Calculated properties

Ga2TeSe in R3m, 2D form, number of layers: 1; r²SCAN+rVV10; calculated energy band gap: 1.65 eV; vs experimental value: GaTe0.5Se0.5 (alloy, monoclinic, C2/m): band gap = 1.8 eV (nanostructure, photoluminescence)